Simulation summary

## rock salt hafnium nitride [Fm-3m, No. 225]
DFT (LDA) results
V/N: 11.1 Å³ per atom
expt.: volume 11.53 Å³/atom (diffraction)

## Ti₂CO₂ [I-4m2, No. 119]
PBE+D3(BJ) results
lattice parameter along the a axis: 3.274 angstrom
c-axis lattice parameter: 11.71 angstrom
density: 3.697 g/cm^3
average nearest-neighbor distance ⟨dNN⟩: 1.880 angstrom
d_min(Ti–first shell): 1.840 angstrom
largest Ti–ligand distance in the first coordination shell: 2.040 angstrom

## MoSSe, two-dimensional structure
PET-OMat-S (machine-learned potential) results
mean 2D Young's modulus: 86.61 N/m

## Na₃HF₂ [C2/m, No. 12], uniaxial [100] strain of -0.8%
DFT-PBE results
lattice parameter along the a axis: 10.51 angstrom
unit cell dimension b: 4.736 angstrom
c-axis lattice parameter: 6.703 angstrom
density: 2.264 g/cm^3
average nearest-neighbor distance ⟨dNN⟩: 2.343 angstrom
d_min(F–first shell): 2.332 angstrom